{"compound": "monoclinic Cd2Hg2ZnSe5", "space_group": "No. 8", "system": "biaxially strained by +1.5% in the (001) plane", "method": "Stillinger-Weber (force field)", "volume [Å³/atom]": 27.2}
{"compound": "2H-SiC", "space_group": "No. 186", "observed": "volume = 10.34 Å³/atom (diffraction)", "method": "GGA-PBEsol", "volume [Å³/atom]": 10.3}
{"compound": "tetragonal In4AlSb5", "space_group": "No. 82", "method": "r²SCAN", "volume [Å³/atom]": 33.9}
{"compound": "D019 Ni3Sn", "system": "under uniaxial strain of +1.2% in the [1-100] direction", "observed": "unstrained Ni3Sn (P63/mmc): volume = 12.89 Å³/atom (diffraction)", "method": "GGA-PBEsol", "volume [Å³/atom]": 12.5}
{"compound": "KNa2VSe4", "space_group": "I-42m", "method": "r2SCAN-L", "volume [Å³/atom]": 29.2}
{"compound": "MnAl", "space_group": "P4/mmm", "method": "HISS", "remark": "doubtful", "volume [Å³/atom]": 15.2}
{"compound": "TaW2Mo5", "space_group": "I4/mmm", "method": "rMS-RPBEl", "volume [Å³/atom]": 15.9}
{"compound": "Sc2HfIr2", "space_group": "P-3m1", "method": "HSE06", "volume [Å³/atom]": 19.7}